DFT results

r2SCAN meta-GGA run on Ni9Ge2S2 [I-4m2, No. 119] (remark: metallic, and in good metals electrons carry most of the heat) finished: Wiedemann–Franz electronic thermal conductivity at room temperature = 13 W/(m K), ratio of bulk modulus to shear modulus = 2.51, longitudinal wave speed c_L = 5.86 km/s, speed of sound (transverse waves) = 2.99 km/s, average speed of sound = 3.35 km/s, Debye temp. = 436 K, minimum lattice thermal conductivity κ_min = 1.3 W/(m K)
r2SCAN meta-GGA run on RhPt2 intermetallic [I4/mmm, No. 139] (remark: metallic, and in good metals electrons carry most of the heat) finished: Wiedemann–Franz electronic thermal conductivity at room temperature = 64 W/(m K), ratio of bulk modulus to shear modulus = 2.60, longitudinal wave speed c_L = 4.56 km/s, speed of sound (transverse waves) = 2.30 km/s, average speed of sound = 2.57 km/s, Debye temp. = 311 K, minimum lattice thermal conductivity κ_min = 0.84 W/(m K)
r2SCAN meta-GGA run on Y2CoGa8 intermetallic [P4/mmm, No. 123] (remark: metallic, and in good metals electrons carry most of the heat) finished: Wiedemann–Franz electronic thermal conductivity at room temperature = 34 W/(m K), ratio of bulk modulus to shear modulus = 1.66, longitudinal wave speed c_L = 4.79 km/s, speed of sound (transverse waves) = 2.77 km/s, average speed of sound = 3.07 km/s, Debye temp. = 351 K, minimum lattice thermal conductivity κ_min = 0.84 W/(m K); vs lab value: Debye temperature 349 K (tetragonal, single crystal, calorimetric, heat capacity)
r2SCAN meta-GGA run on Ni3Pd3Ge2Si [P-62m] (remark: metallic, and in good metals electrons carry most of the heat) finished: Wiedemann–Franz electronic thermal conductivity at room temperature = 43 W/(m K), ratio of bulk modulus to shear modulus = 3.01, longitudinal wave speed c_L = 5.33 km/s, speed of sound (transverse waves) = 2.56 km/s, average speed of sound = 2.88 km/s, Debye temp. = 364 K, minimum lattice thermal conductivity κ_min = 1.0 W/(m K)
r2SCAN meta-GGA run on CaLaPdCu intermetallic [Amm2, No. 38] (remark: metallic, and in good metals electrons carry most of the heat) finished: Wiedemann–Franz electronic thermal conductivity at room temperature = 21 W/(m K), ratio of bulk modulus to shear modulus = 2.74, longitudinal wave speed c_L = 3.65 km/s, speed of sound (transverse waves) = 1.81 km/s, average speed of sound = 2.03 km/s, Debye temp. = 208 K, minimum lattice thermal conductivity κ_min = 0.48 W/(m K)
r2SCAN meta-GGA run on Y3ScAg2 intermetallic [P4/mmm, No. 123] (remark: metallic, and in good metals electrons carry most of the heat) finished: Wiedemann–Franz electronic thermal conductivity at room temperature = 13 W/(m K), ratio of bulk modulus to shear modulus = 1.92, longitudinal wave speed c_L = 4.26 km/s, speed of sound (transverse waves) = 2.36 km/s, average speed of sound = 2.63 km/s, Debye temp. = 264 K, minimum lattice thermal conductivity κ_min = 0.57 W/(m K)
r2SCAN meta-GGA run on strontium ruthenium iridium silicide (SrRuIrSi2) [I-4m2, No. 119] (remark: metallic, and in good metals electrons carry most of the heat) finished: Wiedemann–Franz electronic thermal conductivity at room temperature = 34 W/(m K), ratio of bulk modulus to shear modulus = 1.25, longitudinal wave speed c_L = 5.04 km/s, speed of sound (transverse waves) = 3.14 km/s, average speed of sound = 3.46 km/s, Debye temp. = 393 K, minimum lattice thermal conductivity κ_min = 0.91 W/(m K)
r2SCAN meta-GGA run on YZr2N3 [I4/mmm] (remark: metallic, and in good metals electrons carry most of the heat) finished: Wiedemann–Franz electronic thermal conductivity at room temperature = 32 W/(m K), ratio of bulk modulus to shear modulus = 1.42, longitudinal wave speed c_L = 8.04 km/s, speed of sound (transverse waves) = 4.84 km/s, average speed of sound = 5.36 km/s, Debye temp. = 682 K, minimum lattice thermal conductivity κ_min = 1.8 W/(m K)
r2SCAN meta-GGA run on SrMgAg5 intermetallic [I-4m2, No. 119] (remark: metallic, and in good metals electrons carry most of the heat) finished: Wiedemann–Franz electronic thermal conductivity at room temperature = 72 W/(m K), ratio of bulk modulus to shear modulus = 2.94, longitudinal wave speed c_L = 3.58 km/s, speed of sound (transverse waves) = 1.73 km/s, average speed of sound = 1.95 km/s, Debye temp. = 211 K, minimum lattice thermal conductivity κ_min = 0.52 W/(m K)
r2SCAN meta-GGA run on yttrium scandium germanide (YScGe2) [Amm2, No. 38] (remark: metallic, and in good metals electrons carry most of the heat) finished: Wiedemann–Franz electronic thermal conductivity at room temperature = 26 W/(m K), ratio of bulk modulus to shear modulus = 1.50, longitudinal wave speed c_L = 5.55 km/s, speed of sound (transverse waves) = 3.30 km/s, average speed of sound = 3.65 km/s, Debye temp. = 394 K, minimum lattice thermal conductivity κ_min = 0.89 W/(m K)
r2SCAN meta-GGA run on strontium palladium silver silicide (SrPdAgSi2) [I-4m2, No. 119] (remark: metallic, and in good metals electrons carry most of the heat) finished: Wiedemann–Franz electronic thermal conductivity at room temperature = 46 W/(m K), ratio of bulk modulus to shear modulus = 2.01, longitudinal wave speed c_L = 5.04 km/s, speed of sound (transverse waves) = 2.75 km/s, average speed of sound = 3.07 km/s, Debye temp. = 341 K, minimum lattice thermal conductivity κ_min = 0.82 W/(m K)
r2SCAN meta-GGA run on Ti4PN2S [P-6m2, No. 187] (remark: metallic, and in good metals electrons carry most of the heat) finished: Wiedemann–Franz electronic thermal conductivity at room temperature = 30 W/(m K), ratio of bulk modulus to shear modulus = 1.48, longitudinal wave speed c_L = 8.87 km/s, speed of sound (transverse waves) = 5.29 km/s, average speed of sound = 5.85 km/s, Debye temp. = 758 K, minimum lattice thermal conductivity κ_min = 2.0 W/(m K)
r2SCAN meta-GGA run on platinum indium germanide (Pt5InGe) [P4/mmm, No. 123] (remark: metallic, and in good metals electrons carry most of the heat) finished: Wiedemann–Franz electronic thermal conductivity at room temperature = 45 W/(m K), ratio of bulk modulus to shear modulus = 3.02, longitudinal wave speed c_L = 4.25 km/s, speed of sound (transverse waves) = 2.04 km/s, average speed of sound = 2.29 km/s, Debye temp. = 269 K, minimum lattice thermal conductivity κ_min = 0.72 W/(m K)
r2SCAN meta-GGA run on SrPdAg4 intermetallic [P-6m2, No. 187] (remark: metallic, and in good metals electrons carry most of the heat) finished: Wiedemann–Franz electronic thermal conductivity at room temperature = 110 W/(m K), ratio of bulk modulus to shear modulus = 2.57, longitudinal wave speed c_L = 3.83 km/s, speed of sound (transverse waves) = 1.94 km/s, average speed of sound = 2.17 km/s, Debye temp. = 235 K, minimum lattice thermal conductivity κ_min = 0.57 W/(m K)
r2SCAN meta-GGA run on titanium gallium arsenide (Ti6Ga2As) [P-62m, No. 189] (remark: metallic, and in good metals electrons carry most of the heat) finished: Wiedemann–Franz electronic thermal conductivity at room temperature = 15 W/(m K), ratio of bulk modulus to shear modulus = 1.75, longitudinal wave speed c_L = 6.48 km/s, speed of sound (transverse waves) = 3.69 km/s, average speed of sound = 4.10 km/s, Debye temp. = 481 K, minimum lattice thermal conductivity κ_min = 1.2 W/(m K)
r2SCAN meta-GGA run on fluorite-type PtSn2 (remark: metallic, and in good metals electrons carry most of the heat) finished: Wiedemann–Franz electronic thermal conductivity at room temperature = 63 W/(m K), ratio of bulk modulus to shear modulus = 3.72, longitudinal wave speed c_L = 3.69 km/s, speed of sound (transverse waves) = 1.64 km/s, average speed of sound = 1.85 km/s, Debye temp. = 195 K, minimum lattice thermal conductivity κ_min = 0.48 W/(m K)